NaLuPb (space group P6₃/mmc, no. 194) by r2SCAN -> formation energy per atom -0.29 eV/atom
K₂LiYF₆ (space group Fm-3m, no. 225) by r2SCAN -> rigidity modulus 21 GPa, E 54 GPa
Y₃FeO₆ (space group Amm2, no. 38) by HSE06 -> computed band-gap energy 4.01 eV
Sr3MgTa2O9 (space group P-3m1) by HSE06 -> computed direct band gap 5.12 eV
Mn3NiSi (space group Cm) by r2SCAN -> V/N 12.5 A^3/atom
Cs₂PbCdF₆ (space group Fm-3m, no. 225) by r2SCAN+rVV10 -> theoretical density 5.87 g/cc, E_hull (compound itself excluded from the hull) 4 meV per atom, cohesive energy of the solid 3.86 eV/atom
Sr₂MnGaO₅ (space group Cmc2₁, no. 36) by r2SCAN -> V/N 13.6 A^3/atom; vs expt.: Sr2MnGaO5 (Ima2): volume 13.39 Å³/atom (diffraction)
YRuP (space group P4/nmm, no. 129) by r2SCAN -> theoretical density 6.79 g/cc, cohesive energy of the solid 5.70 eV/atom
manganese titanate-I by r2SCAN -> net magnetic moment μ 0.00 μB per atom
Sm2WSiO8 (space group I-4m2) by r2SCAN -> V/N 14.1 A^3/atom
HfFe3B2 (space group P6/mmm), no spin by r2SCAN -> V/N 10.2 A^3/atom
K₂HgO₂ (space group I4/mmm, no. 139), no spin by PBE -> V/N 22.5 A^3/atom; vs expt.: K2HgO2 (I4/mmm): volume 21.47 Å³/atom (diffraction)
PbS₂O₇ (lead pyrosulfate) (space group C2/c, no. 15) by r2SCANh -> formation energy per atom -1.41 eV/atom
KMnI4 (space group R-3) by PBE -> formation energy per atom -0.68 eV/atom
Sr2CrRuO6 (space group Cmc21), transition: Curie by r2SCAN linear response, Monte Carlo -> linear-response Curie temperature TC 637 K
Mg5Tl (space group R3) by r2SCAN -> net magnetic moment μ 0.00 μB per atom